First-principles data

Measurements on TiPd (Pm-3m) find a volume of 16.08 Å³/atom (diffraction). Calculations on TiPd in #129 with GGA-PBEsol yield a V/N of 15 Å³ per atom. With HSE06+D3(BJ), we obtain for C4N5O3 in #2 (at 4.5 GPa) a V/N of 10 Å³ per atom. With PET-OMat-S (machine-learned potential), we obtain for Ta2NbIr3Ga3 in #40 a V/N of 16 Å³ per atom. With r²SCAN, we obtain for Co3PtNi2 in #156 a V/N of 12 Å³ per atom. Calculations on La2PtAuGa4Al8 in #139 with HSE06 yield a V/N of 19 Å³ per atom. With GGA-PBEsol, we obtain for ordered Ta0.5Nb0.5W3 in #65 a V/N of 16 Å³ per atom. With GGA-PBEsol, we obtain for Hg3S2Te in Cm (remark: doubtful: it relaxed to a cell whose proportions differ from the given one's by over 8%) a V/N of 28 Å³ per atom. As measured, unstrained ZnTe (P63mc) has a volume of 27.59 Å³/atom (diffraction). With Stillinger-Weber (force field), we obtain for wurtzite ZnTe in P63mc (-1% uniaxial strain along [11-20]) a V/N of 28 Å³ per atom. With PET-OMat-S (machine-learned potential), we obtain for ScAgTiSe4 in #74 a V/N of 24 Å³ per atom. Measurements on CsSnF3 (P21/c) find a volume of 22.72 Å³/atom (296 K, diffraction). With LAK, we obtain for cesium tin fluoride (CsSnF3) in #161 a V/N of 23 Å³ per atom. Calculations on ScAl6GaN8 in #156 (+3.6% uniaxial strain along [0001]) with MACE-MPA-0+D3(BJ) (machine-learned potential) yield a V/N of 11 Å³ per atom. Experimentally, unstrained InGaO3 (P63/mmc) has a volume of 11.42 Å³/atom (diffraction). With PET-MAD-S 1.6 (machine-learned potential), we obtain for InGaO3 in #169 (-2% uniaxial strain along [0001]) a V/N of 16 Å³ per atom. With r²SCAN, we obtain for Ge3InO in #63 a V/N of 19 Å³ per atom. Calculations on MnRhAgSn in #216 with r²SCAN yield a V/N of 17 Å³ per atom. With r²SCAN, we obtain for GeSi13 in #8 (at 1.5 GPa) a V/N of 20 Å³ per atom. With PET-OMat-S (machine-learned potential), we obtain for Pd3Ag2Pb in Cmmm a V/N of 18 Å³ per atom. With r²SCAN, we obtain for Sc2OS2 in P4/nmm a V/N of 17 Å³ per atom. When CO2 (Pa-3) at ambient pressure is measured, the volume is 14.82 Å³/atom (150 K, diffraction). With HSE06+D3, we obtain for carbon dioxide (CO2) in #62 (at 1 GPa) a V/N of 14 Å³ per atom. Calculations on GaBr2I in C2/m with HSE06+D3 yield a V/N of 32 Å³ per atom. With LDA, we obtain for SrAgCl6 in #166 (remark: doubtful: it relaxed to a cell whose proportions differ from the given one's by over 8%) a V/N of 23 Å³ per atom. Calculations on ordered Sn0.1Ge0.1Si0.8 in #44 (-1% uniaxial strain along [001]) with GGA-PBEsol yield a V/N of 21 Å³ per atom. Calculations on La4IrSeS2 in #10 with PET-OMAD-S (machine-learned potential) yield a V/N of 26 Å³ per atom. Calculations on ScInGe in #63 with r²SCAN yield a V/N of 21 Å³ per atom. Experimentally, unstrained La2Cu2O5 (Pbam) has a volume of 12.44 Å³/atom (10 K, diffraction). With GGA-PBEsol, we obtain for La2Cu2O5 in #55 (-1.2% biaxial strain in the (001) plane) a V/N of 12 Å³ per atom.